Calculated properties

Sr₅Rh₁₄B₁₀(011) (Fmmm, no. 69) by r2SCAN -> γ_surf 1.78 J m⁻²
La3Lu2Ga3O12 (Ia-3d), (110) surface by r2SCAN (remark: perhaps lowered by a distortion) -> γ_surf 1.75 J m⁻²
La₃ZrPd₁₂ (P4/mmm, no. 123) by r2SCAN -> formation enthalpy -0.82 eV atom⁻¹
Ag₂MgGeO₄ (Pc, no. 7), temperature: 600, bands: hse06, carriers: electrons, doping: 19 by AMSET without the carriers' screening of phonons (r²SCAN's bands fitted to HSE06's, with spin-orbit coupling) -> S (AMSET, ne = 10¹⁹ cm⁻³, T = 600 K) -246 uV/K, (S²σ)_max (n-type, T = 600 K, AMSET) 2.2 μW/(cm K²), (S²σ)_max along the best-performing axis (n-type, T = 600 K, AMSET) 2.4 μW/(cm K²), thermoelectric power factor (PF) anisotropy ratio, best/worst axis, with electron doping optimised for the best axis (AMSET, T = 600 K) 1.2, maximum n-type thermoelectric figure of merit at 600 K for an assumed κL 0.12
Ba₄P₂O (Cmce, no. 64) by r²SCAN+rVV10 -> atomic volume 31.4 Å³ per atom
ZnGa₄As₄S (R3m, no. 160) by HSE06 -> electron complexity factor (HSE06) 0.9, HSE06 conduction-band effective mass in the light-mass direction 0.09 m_0, me* (HSE06, heaviest direction) 0.10 m_0, smallest HSE06 direct gap between the first and second conduction bands near the band edge 0.18 eV, assured HSE06 conduction-band complexity factor 0.9, assured HSE06 electron DOS effective mass 0.09 m_0
B2 barium sulfide by PBE0 -> atomic volume 27.9 Å³ per atom [lab value: BaS (Fm-3m): volume = 32.58 Å³/atom (diffraction)]
BaY₂CoO₅ (P2₁/c, no. 14), temperature: 300 by r²SCAN+U (remark: without scattering by spins) -> lattice thermal conductivity along the most conductive direction at 300 K (BTE, r2SCAN+U) 3.22 W m⁻¹ K⁻¹, average κL at 300 K without isotope scattering (r2SCAN+U, phonon BTE) 2.73 W m⁻¹ K⁻¹, BTE-calculated LTC along the a axis at 300 K using r2SCAN+U 3.22 W m⁻¹ K⁻¹, lattice contribution to the thermal conductivity along b at 300 K (Peierls–Boltzmann equation, r2SCAN with a Hubbard U correction) 2.58 W m⁻¹ K⁻¹, κL along c at 300 K (r2SCAN+U, phonon BTE) 2.39 W m⁻¹ K⁻¹
Co(SO₄)F (P1̄, no. 2) by HSE06 -> theoretical smallest direct gap 2.82 eV
Sr₅Al₆ (P6̄m2, no. 187) by r2SCAN -> G-modulus 22 GPa, Young modulus 55 GPa
Sc₂TaCo₃ (Cmmm, no. 65) by r2SCAN -> magnetic moment 0.36 μB/atom
YTa₇O₁₉ (yttrium heptatantalate) (P6̄c2, no. 188) by r2SCAN -> magnetic moment 0.00 μB/atom